| crystal | space group | case | method | remark | result | measured |
|---|---|---|---|---|---|---|
| Se | Pmma | -1.5% biaxial strain in the (001) plane | r2SCAN+D3(BJ) | - | volume 23.3 Å³ per atom | unstrained Se (P21/c): volume = 30.13 Å³/atom (diffraction) |
| SiGe | Imm2 | +0.8% uniaxial strain along [100] | GFN1-xTB (tight binding) | doubtful: the gap is so narrow that the bands may be inverted | hole mass (harmonic mean over directions) 0.184 m_e | - |
| Ge$_2$Bi$_2$SeTe$_4$ | Cm | - | DFT (PBEsol) | - | lattice constant a 13.45 Å; lattice constant b 6.041 Å; lattice constant c 9.416 Å; density 7.004 g/cm³; mean distance to the nearest neighbour 2.845 Å; β of the conventional cell 134.4 ° | - |
| Au3In3N2P2 | P4mm | - | DFT (PBEsol) | - | energy of formation 0.58 eV per atom | - |
| antifluorite Li$_2$Te | Fm-3m | -1.5% uniaxial strain along [001] | DFT (PBEsol) | - | volume 22.2 Å³ per atom | unstrained Li2Te (Fm-3m): volume = 22.93 Å³/atom (diffraction) |
| MoW3Se8 | - | sheet, +2% biaxial strain in its plane | SevenNet-l3i5 (machine-learned potential) | - | energy relative to the unstrained cell 10.56 meV/atom; mean in-plane stress, positive in tension 2.552 N/m | - |
| cubic perovskite BaTiO$_3$ | - | - | MACE-MPA-0 (machine-learned potential) | - | longitudinal speed of sound in a polycrystal 7.268 km/s; transverse speed of sound in a polycrystal 4.212 km/s; elastic Debye temperature 590.3 K | BaTiO3 (P4mm): longitudinal speed of sound = 5.47 km/s (ceramic, poled, along poling axis), transverse speed of sound = 3.03 km/s (293 K, sample density 5.5 g/cm3) |
| Ge$_2$ZrSnO$_6$ | P4/mmm | - | MACE-MPA-0 (machine-learned potential) | - | bulk modulus 157 GPa | - |
| Si$_5$Ge$_3$ | P-43m | - | DFT (PBEsol) | - | mean electron mass 0.31 electron masses | - |
| BeZnSTe | Cm | -1.6% biaxial strain in the (001) plane | DFT (PBEsol) | - | energy relative to the unstrained cell 4.211 meV/atom; mean in-plane stress, positive in tension -1.942 GPa | - |
| WMoTe$_4$ | P-3m1 | -0.8% biaxial strain in the (0001) plane | DFT-LDA | - | mean electron mass 0.46 electron masses | - |
| K$_5$CuSb$_2$ | R-3m | +1.2% biaxial strain in the (0001) plane | DFT (PBEsol) | - | lowest optical phonon at the zone centre (negative if imaginary) 34.95 cm⁻¹ | - |
| Ga$_3$Al$_3$PAs$_5$ | P3m1 | - | PBE+D3 | - | hole mass (harmonic mean over directions) 0.184 m_e | - |
| perovskite YCrO$_3$ | - | -1% biaxial strain in the (100) plane | revTPSS | not the ground state; doubtful | mean electron mass 1.99 electron masses | - |
| GeZnO2 | P3m1 | - | DFT-LDA | - | mean electron mass 0.36 electron masses | - |
| SmCo2Al3 | P6/mmm | +1% biaxial strain in the (0001) plane | WC | doubtful | density of states within about 0.2 eV of the Fermi level 2.295 states/eV per atom; spin polarisation near the Fermi level 71.97 % | - |
| Fe$_2$O$_3$ | R-3c | +1.5% uniaxial strain along [1-100], other dimensions held | DFT (PBE) | - | density of states within about 0.2 eV of the Fermi level 0.765 states/eV per atom; spin polarisation near the Fermi level -97.68 %; largest spin moment on one atom 0.868 μB; energy relative to the unstrained cell 1.544 meV/atom; uniaxial stress, positive in tension 4.408 GPa | unstrained Fe2O3 (R-3c): ordered moment = 4.6 μB (for Fe) |
| TiSi$_2$O$_6$ | C2/c | - | r2SCAN meta-GGA | - | mean distance from the Ti site to its 6 nearest neighbours 1.982 Å | - |
| B2 KI | - | - | DFT (PBE) | - | mean electronic relative permittivity 3.222 | KI (Fm-3m): electronic permittivity = 2.7 (table mostly at 300 K) |
| Na$_4$TeO$_5$ | P-1 | - | DFT (PBE) | - | mean electron mass 0.43 electron masses | - |
| LiBiO3 | R-3c | +1% biaxial strain in the (0001) plane | DFT (PBE) | - | volume 12.5 Å³ per atom | - |
| CoCuSi2 | Pmn21 | - | DFT (PBE) | - | lattice constant a 3.419 Å; lattice constant b 5.172 Å; lattice constant c 5.662 Å; density 5.926 g/cm³; mean distance to the nearest neighbour 2.291 Å; shortest distance from Cu to its first shell of neighbours 2.278 Å | - |
| alpha-WSnO$_4$ | - | -1.2% biaxial strain in the (010) plane | DFT (PBEsol) | - | hole mass (harmonic mean over directions) 1.087 m_e; energy relative to the unstrained cell 2.620 meV/atom; mean in-plane stress, positive in tension -2.252 GPa | - |
| GeSi$_3$O$_8$ | Pmmm | - | DFT (PBEsol) | - | lowest optical phonon at the zone centre (negative if imaginary) 192.5 cm⁻¹ | - |